Simulation summary

rhombohedral Lu6MoO12, -1% [0001] uniaxial strain | r²SCAN | atomic volume: 12.8 Å³ per atom
hafnium chromium nitride HfCrN (space group #129), +2% [001] uniaxial strain | rMS-RPBEl | atomic volume: 11.9 Å³ per atom
iron aluminum germanide Fe3AlGe2 (space group #191), AFM stacking of FM (0001) layers | PBEsol | atomic volume: 13.9 Å³ per atom
NiCdF6 (space group R-3), -2% uniaxial strain along [0001] | PBEsol | atomic volume: 12.3 Å³ per atom
NbMoCu2Al4 intermetallic (space group #5) | HSE06 | atomic volume: 14.7 Å³ per atom
SrSbS4 (space group #2), (001)-plane biaxial strain: +3% | MACE-MPA-0 (machine-learned potential) | atomic volume: 28.0 Å³ per atom
CuAg6 intermetallic (space group #166), at a pressure of 10 GPa | r²SCAN | atomic volume: 15.4 Å³ per atom
Bi2Y2Te3S3 (space group Pm) | r²SCAN+rVV10 | atomic volume: 30.2 Å³ per atom
magnesium palladium boride Mg2Pd6B (space group #225) | PET-MAD-S 1.6 (machine-learned potential) | atomic volume: 14.6 Å³ per atom
In3GaAsSb3 (space group #160), (10-10)-plane biaxial strain: +0.8% | PET-OMat-S (machine-learned potential) | atomic volume: 33.5 Å³ per atom
magnesium lanthanum oxide MgLa3O (space group #47) | r²SCAN | atomic volume: 27.5 Å³ per atom
C5H5NSe3 (space group #2) | PET-OMat-S+D3(BJ) (machine-learned potential) | atomic volume: 13.0 Å³ per atom
Ca3YNP2 (space group Immm), +0.75% uniaxial strain along [001] | PET-OMat-S+D3(BJ) (machine-learned potential) | atomic volume: 21.8 Å³ per atom
Ca3GeO (space group #74), +0.75% [010] uniaxial strain | HSE06 | atomic volume: 21.1 Å³ per atom [experiment: unstrained Ca3GeO (Pm-3m): volume = 21.14 Å³/atom (diffraction)]
MnPd3Ag4 intermetallic (space group #71) | r²SCAN | atomic volume: 16.1 Å³ per atom
Au3Cu intermetallic (space group #139) | EAM (force field) | atomic volume: 15.3 Å³ per atom [experiment: Au3Cu (Pm-3m): volume = 17.07 Å³/atom (diffraction)]